Simulation summary

## PdSe2 [Pnnm, No. 58]
BLYP results
density of states within about 0.2 eV of the Fermi energy: 0.543 states/eV per atom

## NbZr2TiN2 [Amm2, No. 38], lattice fixed to that of HfZr2TiN2
r²SCAN results
density of states within about 0.2 eV of the Fermi energy: 0.437 states/eV per atom

## SrCd2InGe [I4mm]
r2SCAN+rVV10 results
density of states within about 0.2 eV of the Fermi energy: 0.217 states/eV per atom

## Cu3Sn2Sb [P4/mmm, No. 123]
rSCAN results
remark: doubtful
density of states within about 0.2 eV of the Fermi energy: 0.391 states/eV per atom

## CoPt4Zn [P4/mmm, No. 123]
SCAN+rVV10 results
density of states within about 0.2 eV of the Fermi energy: 0.564 states/eV per atom
spin polarization around the Fermi energy: -34.26 %
maximum site-projected spin moment: 2.210 μB

## Sc4GeSe3 [Cmmm, No. 65]
HISS results
density of states within about 0.2 eV of the Fermi energy: 0.289 states/eV per atom
Hill-averaged shear modulus GH: 57.66 GPa
aggregate Young's modulus Y (VRH): 141.7 GPa
ν_VRH: 0.229
longitudinal sound velocity vl (polycrystalline): 5.740 km/s
shear sound speed (polycrystalline): 3.403 km/s

## CdAsP [C2, No. 5], under 1 GPa pressure
HSE results
density of states within about 0.2 eV of the Fermi energy: 0.238 states/eV per atom

## TaIr2Al5 [I4/mmm]
AM05 results
density of states within about 0.2 eV of the Fermi energy: 0.154 states/eV per atom

## Li3Mg [I4/mmm, No. 139]
r²SCAN results
density of states within about 0.2 eV of the Fermi energy: 0.418 states/eV per atom
mean Fermi velocity ⟨vF⟩: 9.051 10⁵ m/s

## Sr2IrO4 [P2/m, No. 10]
optB88-vdW results
density of states within about 0.2 eV of the Fermi energy: 0.503 states/eV per atom
spin polarization around the Fermi energy: -78.32 %
maximum site-projected spin moment: 0.540 μB
lab value: Sr2IrO4 (single-layer Ruddlesden-Popper, tetragonal, I41/acd): ordered moment 0.29 μB (for Ir, neutron powder diffraction)

## Nb2MoRu4Ag [P4/mmm, No. 123], (001)-plane biaxial strain: -2%
rMS-RPBEl results
density of states within about 0.2 eV of the Fermi energy: 0.798 states/eV per atom
strain energy Es: 2.038 meV per atom
mean in-plane stress σ∥ (positive = tensile): -1.434 GPa

## Cu5Si [P-62m]
r²SCAN results
density of states within about 0.2 eV of the Fermi energy: 0.300 states/eV per atom

## CsHg4Bi3 [P4/mmm, No. 123]
optB86b-vdW results
remark: doubtful
density of states within about 0.2 eV of the Fermi energy: 0.481 states/eV per atom

## Na2ScTiO4 [P2/m, No. 10], (001)-plane biaxial strain: +0.8%
GGA-PBEsol results
density of states within about 0.2 eV of the Fermi energy: 0.375 states/eV per atom
spin polarization around the Fermi energy: 76.70 %
maximum site-projected spin moment: 0.725 μB
strain energy Es: 1.132 meV per atom
mean in-plane stress σ∥ (positive = tensile): 2.309 GPa

## ZrVCu2Ga4 [P4mm], -3% uniaxial strain along [100]
GGA-PBEsol results
density of states within about 0.2 eV of the Fermi energy: 0.551 states/eV per atom
strain energy Es: 6.149 meV per atom
applied uniaxial stress (σ > 0 for tension): -4.311 GPa

## Ti3S4SeTe [P3m1, No. 156], under 2 GPa pressure
LAK results
density of states within about 0.2 eV of the Fermi energy: 0.312 states/eV per atom

## Zn3GeO [Pm-3m, No. 221]
GGA-PBEsol results
density of states within about 0.2 eV of the Fermi energy: 0.320 states/eV per atom
elastic stiffness coefficient c11: 109.6 GPa
elastic stiffness coefficient c12: 92.60 GPa
elastic stiffness coefficient c44: -14.67 GPa

## Mg3Ni2PdGa3 [P-6, No. 174], ε_[11-20] = +2%, uniaxial
HSE results
density of states within about 0.2 eV of the Fermi energy: 0.264 states/eV per atom

## Ti4O5 [I4/m], +1% biaxial strain in the (100) plane
MS-B86bl results
density of states within about 0.2 eV of the Fermi energy: 0.436 states/eV per atom
strain energy Es: 1.069 meV per atom
mean in-plane stress σ∥ (positive = tensile): 3.291 GPa

## Ti2PtSe6 [C2/m, No. 12], under 6 GPa pressure
rVV10 results
density of states within about 0.2 eV of the Fermi energy: 0.259 states/eV per atom

## SrCu2O3 [Cmmm, No. 65], shear strain of +2.4% between the [001] and [010] directions
GGA-PBEsol results
density of states within about 0.2 eV of the Fermi energy: 0.312 states/eV per atom
strain energy Es: 0.440 meV per atom
shear stress: 0.442 GPa

## NbMoPt6 [P4/mmm], -1.5% biaxial strain in the (001) plane
LDA (VWN) results
density of states within about 0.2 eV of the Fermi energy: 1.402 states/eV per atom
spin polarization around the Fermi energy: 5.85 %
maximum site-projected spin moment: 0.460 μB

## AgCu2Al4 [R-3m], on the lattice of AgCu2Sn4
r2SCAN+SOC results
density of states within about 0.2 eV of the Fermi energy: 0.323 states/eV per atom

## Nb3B4 [Immm, No. 71], (100)-plane biaxial strain: +2%
LAK results
density of states within about 0.2 eV of the Fermi energy: 0.292 states/eV per atom

## VWSiC3 [P3m1]
SCAN results
density of states within about 0.2 eV of the Fermi energy: 0.411 states/eV per atom

## CsCd4Bi3 [P4/mmm], +2.4% uniaxial strain along [110]
r2SCAN-L results
density of states within about 0.2 eV of the Fermi energy: 0.128 states/eV per atom

## Nb2Mn3Co [R-3m, No. 166]
DFT-LDA results
density of states within about 0.2 eV of the Fermi energy: 1.082 states/eV per atom

## Ru4Co2PdNi [Amm2, No. 38]
r2SCAN+rVV10 results
density of states within about 0.2 eV of the Fermi energy: 0.980 states/eV per atom
spin polarization around the Fermi energy: 8.90 %
maximum site-projected spin moment: 1.849 μB

## CrIr3Ru2 [Amm2, No. 38], ε_[010] = -0.5%, uniaxial
GGA-PBEsol results
density of states within about 0.2 eV of the Fermi energy: 0.752 states/eV per atom
strain energy Es: 0.664 meV per atom
applied uniaxial stress (σ > 0 for tension): -3.014 GPa

## Mg2NiGaO6 [R3, No. 146], (0001)-plane biaxial strain: +1%
GAM results
density of states within about 0.2 eV of the Fermi energy: 0.537 states/eV per atom
spin polarization around the Fermi energy: -86.74 %
maximum site-projected spin moment: 0.191 μB

## FeNiAl2 [P4/mmm, No. 123]
GGA-PBEsol results
density of states within about 0.2 eV of the Fermi energy: 0.564 states/eV per atom
mean Fermi velocity ⟨vF⟩: 3.062 10⁵ m/s

## IrAl2 [Fm-3m], +2% uniaxial strain along [111], other dimensions held
r²SCAN results
density of states within about 0.2 eV of the Fermi energy: 0.404 states/eV per atom
mean Fermi velocity ⟨vF⟩: 8.819 10⁵ m/s
strain energy Es: 4.493 meV per atom
applied uniaxial stress (σ > 0 for tension): 4.274 GPa